crystal, space group, system, method, result, observed
FeNi, Pm-3m, -, WC, magnetization M 1.76 μB/atom, "Fe0.5Ni0.5 (alloy, Fm-3m): saturation moment per atom = 1.69 μB (experimental value quoted from Swartzendruber et al.)"
Ni₄Si₃Ge, Pm, -, PBE, V/N 12.7 Å³/atom, -
BaSrNbTiO₆, Pmmm, -, LAK, DOS near EF (about ±0.2 eV) 0.230 states/eV per atom, -
In5GaN6, P3m1, "-3% uniaxial strain along [11-20], other dimensions held", r2SCAN, mean NN distance 2.084 Å; smallest first-neighbour distance of indium 2.119 Å; d_max from In to its first coordination shell 2.169 Å, -
TiGaCl₆, R3, -, LDA, calculated energy gap 0.19 eV, -
Al₂Ni₃P, R-3m, -, PET-OMat-S (machine-learned potential), min. optical phonon freq. at Γ (imag. as negative) -107.7 cm⁻¹, -
Sc2GaAlO6, Cm, on the lattice of In2GaAlO6, PBEsol, conduction-band effective mass 0.43 mₑ, -
Zn2SeTe, P-4m2, -, r2SCAN, V/N 25.3 Å³/atom, -